Computed values

We ran DFT-LDA on orthorhombic NaO2Cl (#63) and found that its volume is 13.2 Å³/atom.
When M-Nb2O5 (I4/mmm) (+2% uniaxial strain along [110]) is calculated with r2SCAN meta-GGA, the calculated energy gap is 2.21 eV. Measurements on unstrained Nb2O5 (amorphous) find a band gap of 3.4 eV.
We ran DFT (PBEsol) on tetragonal Ti2Ag2CoCuAl2 (#115) and found that its νH is 0.387, its longitudinal sound velocity vl (polycrystalline) is 5.254 km s⁻¹, its transverse wave speed cT in a polycrystalline solid is 2.259 km s⁻¹ and its Debye temperature ΘD from the average sound velocity is 312.4 K.
When MnRuRhGa (R3m) (at 6 GPa) is calculated with r2SCAN meta-GGA, the density of states N(E) averaged over approximately EF ± 0.4 eV is 0.496 states/eV per atom and the maximum spin magnetic moment on a single atom is 3.554 μB.
We ran PBEsol+DMFT on cubic VCd12 (#204) and found that its calculated energy gap is 0.00 eV.
We ran HSE06 hybrid DFT on ZnTiGa2 (P4/mmm) and found that its ΔHf is -0.41 eV per atom.
We ran PET-OMAD-S+D3(BJ) (machine-learned potential) on NaMgSb (P4/nmm) and found that its volume is 25.2 Å³/atom. In experiments on it, the volume is 27.57 Å³/atom (diffraction).
When H-phase Ti2AlC (uniaxially strained by -1% along [0001]) is calculated with DFT (PBEsol), the volume is 13.5 Å³/atom.